Simulation summary

LiMgPdSb (F$\bar{4}$3m); DFT-PBE; formation energy from the elements -0.58 eV atom⁻¹
K3TaSe6 (P-42m); DFT (r2SCAN); formation energy from the elements -1.01 eV atom⁻¹
BaCu$_{2}$As$_{2}$ (I4/mmm); DFT (r2SCAN); formation energy from the elements -0.61 eV atom⁻¹
CaC$_{2}$ (Immm); DFT (r2SCAN); formation energy from the elements -0.14 eV atom⁻¹ [expt.: CaC2 (I4/mmm): formation enthalpy = -0.217 eV/atom (298 K)]
Li$_{2}$MgPb (F$\bar{4}$3m); DFT (r2SCAN); formation energy from the elements -0.34 eV atom⁻¹
K$_{2}$Ni$_{3}$F$_{9}$ (P$\bar{3}$m1); DFT (r2SCAN); formation energy from the elements -2.44 eV atom⁻¹
ScFe$_{4}$Be$_{8}$ (I4/mmm); DFT (r2SCAN); formation energy from the elements 0.03 eV atom⁻¹
Ti$_{2}$RuH$_{2}$ (I4/mmm); DFT (r2SCAN); formation energy from the elements -0.60 eV atom⁻¹
Ru$_{2}$VIn (Fm$\bar{3}$m); DFT (r2SCAN); formation energy from the elements -0.23 eV atom⁻¹
LiFeF$_{3}$ (Cc); r²SCAN+U; formation energy from the elements -2.77 eV atom⁻¹
LaGaSb$_{2}$ (C222$_{1}$); DFT-PBE; formation energy from the elements -0.70 eV atom⁻¹
Na$_{2}$CuFe$_{2}$O$_{6}$ (C2); DFT (r2SCAN); formation energy from the elements -1.43 eV atom⁻¹
Na$_{3}$Al$_{2}$Sn$_{2}$Bi (Cmcm); r²SCAN+rVV10; formation energy from the elements -0.24 eV atom⁻¹
K2HgTe2 (Ibam); r²SCAN+rVV10; formation energy from the elements -0.88 eV atom⁻¹
K$_{2}$RuNbO$_{6}$ (Fm$\bar{3}$m); DFT (r2SCAN); formation energy from the elements -2.09 eV atom⁻¹
BaAl$_{2}$O$_{4}$ (Ama2); DFT (r2SCAN); formation energy from the elements -3.33 eV atom⁻¹ [expt.: BaAl2O4 (P63): formation enthalpy = -2326 kJ/mol]
NaNi$_{3}$O$_{5}$ (P2$_{1}$/m); r²SCAN+U; formation energy from the elements -1.07 eV atom⁻¹
TlCo$_{3}$O$_{6}$ (C2/m); r²SCAN+U; formation energy from the elements -1.09 eV atom⁻¹
ZrNb$_{2}$I$_{6}$ (P$\bar{1}$); r²SCAN+D4; formation energy from the elements -0.75 eV atom⁻¹
RbAlO$_{2}$ (P4$_{1}$2$_{1}$2); DFT-PBE; formation energy from the elements -2.51 eV atom⁻¹
Pb$_{3}$WO$_{6}$ (R$\bar{3}$); DFT (r2SCAN); formation energy from the elements -1.68 eV atom⁻¹
monoclinic K$_{2}$SnBr$_{6}$; r²SCAN+rVV10; formation energy from the elements -1.36 eV atom⁻¹ [expt.: formation enthalpy = -1214 kJ/mol (at 298 K, by solution calorimetry)]
CsMgSb (P6$_{3}$/mmc); DFT (r2SCAN); formation energy from the elements -0.63 eV atom⁻¹
LiCaN (P42/mmc); DFT (r2SCAN); formation energy from the elements -0.76 eV atom⁻¹ [expt.: LiCaN (Pnma): formation enthalpy = -217 kJ/mol (powder, high-temperature oxide melt drop solution calorimetry)]
Li15Mn7SbO24 (C2); r²SCAN+U; formation energy from the elements -2.15 eV atom⁻¹
Pt$_{2}$Al (Pnma); DFT (r2SCAN); formation energy from the elements -0.90 eV atom⁻¹ [expt.: Pt2Al (Pmma): formation enthalpy = -264 kJ/mol, or -0.9121 eV/atom (quoted from the de Boer 1988 and Pretorius 1991 compilations)]
Mn$_{3}$Cu$_{4}$As$_{3}$ (Cmcm); r²SCAN+rVV10; formation energy from the elements -0.23 eV atom⁻¹
LiYRh$_{2}$ (Fm$\bar{3}$m); DFT-PBE; formation energy from the elements -0.46 eV atom⁻¹
Li$_{2}$CoTiO$_{4}$ (C2); r²SCAN+U; formation energy from the elements -2.42 eV atom⁻¹
BaAgSb (P6$_{3}$/mmc); HSEsol; formation energy from the elements -0.93 eV atom⁻¹
ThPt$_{5}$Sn (R$\bar{3}$m); DFT (r2SCAN); formation energy from the elements -0.83 eV atom⁻¹
GdFeF$_{6}$ (Fm$\bar{3}$m); DFT-PBE; formation energy from the elements -3.10 eV atom⁻¹